Calculations on the (0 0 1) surface plane of BaRh4Sn6 (space group I-42m) (t_film = 14.4 Å) with r²SCAN+SOC yield a work function Φ of 4.21 eV.
Calculations on a neutral Nb vacancy (next to 3 Nb and 5 W) in Nb11W5 (space group Pm-3m) (32-atom cell, W-rich) with r²SCAN+SOC (remark: doubtful: it includes the strain energy of another functional's geometry) yield a defect formation enthalpy ΔH_f of 3.92 eV.
With SCAN0, we obtain for a substitutional Mo impurity at the Sn site (Mo_Sn) in distrontium stannate (space group P42/ncm) (1 out of 4) (remark: doubtful: differences from other cells or methods may come from unequal k-meshes, smearings or other settings) a maximum spin magnetic moment on a single atom of 1.659 Bohr magnetons.
Calculations on LaCrF6 (space group Fm-3m) with PBEsol+DMFT yield a largest screened d-shell local moment in the paramagnetic phase of 2.931 Bohr magnetons and a largest instantaneous d-shell moment m_inst of 3.014 Bohr magnetons.
Calculations on a substitutional W impurity at the Ta site (W_Ta) (10-fold site) in Ta3S2 (space group I4/mmm) (1 out of 15) with DFT (LDA) yield a density of electronic states g(E) within roughly 0.4 eV on either side of the Fermi level of 0.507 states/eV per atom.
With DFT-r2SCAN, we obtain for CoPdAu2In (space group P3m1) a density of electronic states g(E) within roughly 0.4 eV on either side of the Fermi level of 0.464 states/eV per atom and a maximum spin magnetic moment on a single atom of 2.142 Bohr magnetons.
With DFT (LDA), we obtain for sphalerite-type cadmium(II) selenide a cell volume per atom of 27.5 A^3/atom. When CdSe (P63mc) is measured, the volume is 28.05 Å³/atom (diffraction).
Calculations on the (1 0 0) surface plane of Nb2Ir2In (space group P4/mbm) (t_film = 11.5 Å) with DFT-r2SCAN yield a work function Φ of 4.20 eV.